At the rVV10 level, alpha-CF4 in C2/c, #15 (P = 2 GPa) shows a calculated band gap Eg of 9.25 eV.
According to PET-OMat-S (machine-learned potential), Y5CoPd4 in P4/mmm has a GH of 32.59 GPa, a polycrystalline Young's modulus (Hill) of 87.07 GPa, an elastic stiffness constant C11 of 135.7 GPa, an elastic stiffness constant C12 of 60.96 GPa, an elastic stiffness constant C13 of 66.79 GPa and an elastic stiffness constant C33 of 135.5 GPa.
According to HSE06, PtPdAgIn in Pmmm, #47 (remark: doubtful) has a mean Fermi velocity ⟨vF⟩ of 7.808 10⁵ m/s.
At the PBEsol level, Ti3Ru2Pt in P4/mmm, #123 shows a formation energy per atom of -0.73 eV atom⁻¹.
According to MACE-MPA-0 (machine-learned potential), Ti6Cr7 in R-3m, #166 has a mean atomic volume of 14.1 Å3/atom.
According to PET-MAD-S 1.6 (machine-learned potential), La2AgAuO4 in P-1, #2 has a mean atomic volume of 18.3 Å3/atom.
At the PBEsol level, CsUCuSe3 in Cmcm, #63 ((100) in-plane biaxial strain of +0.5%) shows a lattice parameter along the a axis of 4.030 angstrom, a unit cell dimension b of 15.89 angstrom, a unit cell dimension c of 10.55 angstrom, a calculated density of 6.602 g/cm3, a nearest-neighbor distance averaged over all atoms of 2.677 angstrom and a minimum first-shell coordination distance d_min of U of 2.792 angstrom. As measured, CsUCuSe3 (Cmcm) has a = 4.144, b = 15.786, c = 10.719 Å (153 K, diffraction, on the paper's own axes).
According to EAM (force field), Ag5Al3 in P3m1, #156 has a compression modulus of 97 GPa.
At the PBEsol level, AsSeF in P6_3mc, #186 shows a formation energy per atom of -0.90 eV atom⁻¹.
At the LAK level, Ag2CuAl4 in R3m, #160 ((0001) in-plane biaxial strain of -3%) shows a density of electronic states g(E) within roughly 0.2 eV on either side of the Fermi level of 0.259 states/eV per atom.
According to PBEsol, RhNi3Cu4 in I4/mmm, #139 (P = 15 GPa) has a lattice parameter along the a axis of 3.466 angstrom, a unit cell dimension c of 14.10 angstrom, a calculated density of 10.45 g/cm3 and a nearest-neighbor distance averaged over all atoms of 2.433 angstrom.
According to PET-OMat-S (machine-learned potential), SnZnS2 in P-3m1 (remark: without LO-TO splitting) has a highest-frequency Γ mode without LO–TO splitting of 236 cm-1.
According to rev-vdW-DF2, MoReS4 in P-3m1 has a mean atomic volume of 17.7 Å3/atom.
According to r2SCAN, Co2Cu3 in R-3m, #166 has a mean atomic volume of 11.2 Å3/atom.
According to PBEsol, Ta2O5 in Cmmm, #65 (initial space group P2/m) (remark: without LO-TO splitting) has a highest-frequency Γ mode without LO–TO splitting of 855 cm-1.
According to revM11, Cu4ZrSnS6 in Cm has a calculated band gap Eg of 5.84 eV.
According to HISS, Ni2Cu3 in Immm, #71 (+2% (100) biaxial strain, out-of-plane dimension fixed) (remark: doubtful: the cells may be in different spin or electronic states, so their differences needn't come from the stated change) has a magnetic moment of 0.39 μ_B/atom.
At the rev-vdW-DF2 level, SnPt3Se8 in P-3m1, #164 shows a mean atomic volume of 22.0 Å3/atom.
According to LDA, HfAs2 in Pnma has a density of electronic states g(E) within roughly 0.4 eV on either side of the Fermi level of 0.143 states/eV per atom.
According to MS2, InGaN2 in R3m, #160 (shear strain of +1.2% between the [11-20] and [1-100] directions) (remark: doubtful: the gap is so narrow that the bands may be crossed or inverted) has a calculated band gap Eg of 0.14 eV. Experiment gives In0.5Ga0.5N (alloy, wurtzite, P63mc) a band gap of 1.75 eV (film, 295 K, optical absorption).
According to HSE12s, L12 TiRh3 ((110) in-plane biaxial strain of +3.6%) has a calculated band gap Eg of 0.00 eV. Experimentally, unstrained TiRh3 (Pm-3m) has a band gap of 0 eV (a metal, no gap).
According to r2SCAN+rVV10, WMo3S2Te6 in Imm2, #44 ((010) in-plane biaxial strain of +0.5%) has an average electron effective mass of 0.60 m_e.
At the MACE-MPA-0 (machine-learned potential) level, Co4Ni3Ga in I4/mmm, #139 shows a lowest zone-centre optic mode frequency (negative when imaginary) of 125.3 cm-1.
According to LAK, Ru3Co2Al5 in R-3m, #166 (P = 12 GPa) has a density of electronic states g(E) within roughly 0.2 eV on either side of the Fermi level of 0.435 states/eV per atom.